According to HSE06, Sn₂MgO₃ (space group Pmn2₁, orthorhombic) (+2% biaxial strain in the (001) plane, other dimensions held) has a computed band gap Eg of 2.21 eV.
At the AM05 level, Ti₃SiB (space group Cmcm, orthorhombic) shows a near-Fermi-level density of states (DOS, window half-width ≈ 0.2 eV) of 0.737 states/eV per atom.
According to v2-sregTM, WCo7 (space group Fm-3m) has a near-Fermi-level density of states (DOS, window half-width ≈ 0.2 eV) of 0.837 states/eV per atom, a near-EF spin polarization of -71.04 % and a largest atomic spin magnetic moment of 2.027 μB.
According to HSE06, CaAuF₅ (space group P1̄, triclinic) has a minimum optical phonon frequency ω_min at the Γ point (imaginary modes negative) of 57.22 cm⁻¹.
According to PBEsol, CdSn₂Te₃ (space group I4/mmm, tetragonal) has a computed band gap Eg of 0.00 eV.
According to PBEsol, Mg₃SnSSe₃ (space group Cm, monoclinic) has an atomic volume of 21.2 Å³/atom.
According to PET-OMAD-S (machine-learned potential), Ga2Al5As4Bi3 (space group R3m) has an atomic volume of 26.4 Å³/atom.
At the PET-MAD-S 1.6 (machine-learned potential) level, orthorhombic AgCNS (+1% uniaxial strain along [001]) shows an atomic volume of 20.3 Å³/atom. Measurements on unstrained AgCNS (Pnnm) find a volume of 20.16 Å³/atom (diffraction).
At the optB86b-vdW level, Sc4Ag2CuAl (space group R-3m) shows a near-Fermi-level density of states (DOS, window half-width ≈ 0.2 eV) of 0.896 states/eV per atom.
At the r²SCAN level, Al₄B₃P₇ (space group Imm2, orthorhombic) shows a formation energy from the elements of -0.42 eV atom⁻¹.
According to r²SCAN, double perovskite Ca₂CoTeO₆ (spins ferromagnetic) has an atomic volume of 11.8 Å³/atom.
According to r²SCAN, CsKInBi (space group R3m) (at 1.5 GPa) has a conduction-band effective mass of 0.39 m_e.
According to PET-OMat-S (machine-learned potential), Au₂AgCo₂Zn₂ (space group C2/m, monoclinic) (remark: without LO-TO splitting) has an ω_max(Γ) of 225 cm⁻¹.
At the LDA level, TiMnCoGa (space group F4̄3m, cubic) shows a minimum optical phonon frequency ω_min at the Γ point (imaginary modes negative) of 229.6 cm⁻¹.
At the PET-OMat-S (machine-learned potential) level, NbCr₃C₂N₂ (space group C2/m, monoclinic) shows an atomic volume of 9.2 Å³/atom.
According to HSE06, TaCr₃Al₂C₂ (space group P3m1, trigonal) has a near-Fermi-level density of states (DOS, window half-width ≈ 0.2 eV) of 0.311 states/eV per atom, an isotropic shear modulus μ (Hill approximation) of 149.5 GPa, a Young's modulus (Voigt–Reuss–Hill average) of 362.3 GPa, an elastic tensor component C11 of 401.4 GPa, an elastic tensor component C12 of 99.85 GPa and an elastic tensor component C13 of 131.6 GPa.
According to PBEsol, IrNiSi4 (space group R-3m) has a near-Fermi-level density of states (DOS, window half-width ≈ 0.2 eV) of 0.224 states/eV per atom.
According to PBEsol, Li₂HgSiS₃Se (space group Cm, monoclinic) (remark: without LO-TO splitting) has an ω_max(Γ) of 520 cm⁻¹.
At the r²SCAN+SOC level, Ti₂MoGe₆ (space group C222, orthorhombic) (-1% biaxial strain in the (001) plane) shows an atomic volume of 15.2 Å³/atom.
At the optB88-vdW level, Pt₅Ni₃ (space group Cmmm, orthorhombic) shows a near-Fermi-level density of states (DOS, window half-width ≈ 0.2 eV) of 1.612 states/eV per atom, a near-EF spin polarization of -45.52 % and a largest atomic spin magnetic moment of 0.671 μB.
At the PBEsol level, Hf₅Cd₄Al (space group P4/mmm, tetragonal) (+1% biaxial strain in the (001) plane) shows an atomic volume of 19.9 Å³/atom.
According to PBEsol, Sc₄IrCu₂Zn (space group R3̄m, rhombohedral) has a computed band gap Eg of 0.00 eV.
According to PBEsol, HoFe₃Au₂ (space group P6/mmm, hexagonal) (on the lattice of HoFe3Cu2) has an average nearest-neighbor distance of 2.494 angstrom and a mean bond length between the Au site and its 12 nearest neighbours of 2.629 angstrom.
At the HSE06 level, Sr₂Y₂O₅ (space group P4/mmm, tetragonal) shows a formation energy from the elements of -3.08 eV atom⁻¹.
According to PBEsol, ordered Mg₀.₈Zn₀.₂S (space group R3̄m, rhombohedral) has a minimum optical phonon frequency ω_min at the Γ point (imaginary modes negative) of 79.75 cm⁻¹, a strong-absorption onset (α = 10 μm⁻¹) of 3.678 eV, a reflectance R at λ = 589 nm of 22.01 %, a refractive index n (λ = 589 nm) of 2.767, an extinction coefficient at 589 nm of 0.000 and a refractive index n (λ = 193 nm) of 2.443.
According to PBEsol+DMFT, Sr₂Y₂CuAgO₈ (space group Amm2, orthorhombic) (remark: doubtful: the run may have ended in a false, metastable or unconverged electronic or spin state) has a largest screened d-shell local moment in the paramagnetic phase of 0.005 μB and a max. instantaneous d moment of 0.428 μB.
At the r²SCAN level, TiAg₂Al (space group P4/mmm, tetragonal) shows an elastic-constant Debye temperature TD of 336.2 K.
According to r²SCAN, NbMn₈Ru₃ (space group P3m1, trigonal) has an atomic volume of 11.8 Å³/atom.
According to PET-OMat-S (machine-learned potential), InMn₄NiSe₈ (space group F4̄3m, cubic) (remark: without LO-TO splitting) has an ω_max(Γ) of 239 cm⁻¹.
According to HISS, Ti₃WCo₂Ge₃ (space group Amm2, orthorhombic) has a near-Fermi-level density of states (DOS, window half-width ≈ 0.2 eV) of 0.332 states/eV per atom.
At the LAK level, HfNbS₄ (space group C2/m, monoclinic) (remark: doubtful: it includes the strain energy of another functional's geometry) shows a formation energy from the elements of -1.46 eV atom⁻¹.
At the PET-OMat-S (machine-learned potential) level, PdPt₂PTe (space group P2₁/m, monoclinic) shows an atomic volume of 18.6 Å³/atom.